Calculated properties

Formula & Symmetry & Case & Functional & Calculated VBM–CBM gap [eV] & experimental value \\
\hline
greenockite (CdS) & - & (11-20) slab, 4.2 Å thin film & HSE06@PBE & 3.2 & bulk CdS (hexagonal, P63mc): band gap = 2.42 eV \\
ordered TaAs0.5P0.5 & - & (11-20) surface slab, thickness t ≈ 10 Å & RPBE & 0.0 & - \\
6H-ZnS & - & (10-10) slab, 4.4 Å thin film & HSE06@PBE & 1.7 & bulk ZnS (6H, P63mc): band gap = 3.84 eV \\
Heusler Ni2MnSn & - & (110) slab, 8.6 Å thin film & WC & 0.0 & - \\
HfSiO & P4/nmm, tetragonal & (100) slab, 8.2 Å thin film & PBE & 0.0 & - \\
HfTaS2Se2 & Pm, monoclinic & two-dimensional (2D) nanosheet, layer number N = 1 & PBE+D3(BJ) & 0.0 & - \\
Li2CaGeO4 & I-42m, tetragonal & (100) slab, 12.8 Å thin film & HSE06@PBE & 5.3 & - \\
zinc blende InP & - & - & r2SCAN & 0.9 & band gap = 1.3 eV (300 K) \\
aluminum oxide Al2O3 & Pbcn, orthorhombic & - & HSE06@PBE & 7.4 & Al2O3 (phase not stated): band gap = 9.2 eV \\
ordered AlP0.5Sb0.5 & P3m1, trigonal & (11-20) slab, 12.3 Å thin film & HSE06@PBE & 1.4 & - \\
In3Ga2As3Sb2 & R3m, rhombohedral & - & SCAN & 0.0 & - \\
tin sulfide SnS2 & - & two-dimensional (2D) nanosheet & LDA & 1.4 & - \\
zinc fluoride ZnF2 & P6222, hexagonal & - & PBEsol & 4.2 & ZnF2 (P42/mnm): band gap = 7.0 eV \\
CuGaTe2 & R-3m & (11-20) surface, 4.0 Å film & PBE & 1.3 & bulk CuGaTe2 (phase not stated): band gap = 1.23 eV (298 K, direct) \\
NiPt intermetallic & - & (100) surface slab, ~9 Å slab cut parallel to the {111} planes of the cubic parent structure & LDA & 0.0 & - \\
sodium mercury oxide Na2HgO2 & I4/mmm, tetragonal & (110) slab, 7.4 Å thin film & PBE0@PBE & 4.2 & - \\
monoclinic HfO2 & P21/c & - & PBEsol & 3.9 & band gap = 5.7 eV (monoclinic) \\
ordered Si0.75Ge0.25 & P-4m2, tetragonal & - & HSE06 & 0.9 & - \\
hafnium tin sulfide HfSn3S8 & P-3m1, trigonal & - & HSE06 & 1.6 & - \\
antimonselite (Sb2Se3) & - & - & PBE0@PBE & 1.9 & band gap = 1.2 eV (orthorhombic) \\
TaNSe & P21/c & (010) surface, 5.7 Å film & PBEsol & 0.5 & - \\
AlBAs2 & R3m & (11-20) surface, 3.7 Å film & PBE0@PBE & 2.9 & - \\
gallium sulfide GaS & P63mc, hexagonal & two-dimensional (2D) nanosheet, 2L & HSE06@PBE & 2.8 & GaS (hexagonal layered, P63/mmc): optical gap = 3.02 eV (few layers, film, 2 layers, UV-visible absorption spectroscopy) \\
BiSbSeTe2 & R3m, rhombohedral & two-dimensional (2D) nanosheet, layer number N = 1 & HSE06@PBE & 1.1 & - \\